Calculated properties

| Formula | Space group | Case | Theory | Remark | Volume per atom [Å^3/atom] | lab value |
|---|---|---|---|---|---|---|
| monoclinic Cu2GeTe4Zn | No. 5 | - | MACE-MPA-0 (machine-learned potential) | - | 28.4 | - |
| SrCaCu2As2 | P-3m1 | -0.75% uniaxial strain along [0001] | r2SCAN | - | 21.0 | - |
| WCoNi6 | Fmmm | - | r2SCAN | doubtful | 11.1 | - |
| monoclinic CoI3 | No. 12 | ε_[010] = +1.6%, uniaxial | r²SCAN+rVV10 | - | 31.3 | - |
| tetragonal GaHg2NaO4 | No. 121 | - | vdW-DF3-opt1 | - | 15.2 | - |
| triclinic Br4C4S3 | No. 2 | - | rVV10 | - | 22.3 | - |
| orthorhombic CdSnTi6 | No. 25 | - | PET-OMAD-S (machine-learned potential) | - | 17.3 | - |
| tetragonal Ag4Al3 | No. 107 | biaxially strained by +1.2% in the (001) plane | EAM (force field) | - | 16.9 | - |
| tetragonal Cu2La2S5 | No. 84 | - | PBEsol | - | 21.3 | - |
| trigonal BeSe3SnZn | No. 156 | - | PBEsol | - | 23.7 | - |
| tetragonal AgPdTi8Zn2 | No. 139 | ε_[001] = +0.5%, uniaxial | PBEsol | - | 15.9 | - |
| tetragonal HfSbV | No. 139 | - | LDA | - | 18.3 | - |
| tetragonal MnSnSr | No. 129 | under 0.5 GPa pressure | PBEsol | - | 26.0 | MnSnSr (P4/nmm) at ambient pressure: volume = 28.01 Å³/atom (diffraction) |
| trigonal As2Hf3Sb2Zr | No. 164 | biaxially strained by +1.5% in the (10-10) plane | PBEsol | - | 21.6 | - |
| GeSi7C2 | Imm2 | - | HSE06 | - | 15.7 | - |
| tetragonal Sr2CuWO6 (strontium copper tungstate) | No. 87 | - | PBEsol | - | 12.3 | volume = 12.40 Å³/atom (diffraction) |